Task: estimate the PBE+U result for F8Na3V (Cmcm).
Answer: magnetization M 0.00 Bohr magnetons per atom

Q: What does DFT (PBEsol) give for ordered Mg0.25Zn0.75O (P3m1) ((11-20) plane strained biaxially by +1%, remaining dimensions unchanged)?
A: The computed bandgap energy is 1.05 eV.
In experiments on Mg0.25Zn0.75O (alloy, wurtzite, P63mc), the band gap is 3.8 eV (film, 300 K, optical absorption).

Q: What does PW91 give for F6NbZr (Fm-3m) (+0.5% (111) biaxial strain)?
A: The mean atomic volume is 18.3 Å³/atom.

Q: What does DFT (PBEsol) give for Ga4LaTi (P6/mmm) (remark: doubtful)?
A: The N(E) within ~0.2 eV of EF is 0.589 states/eV per atom.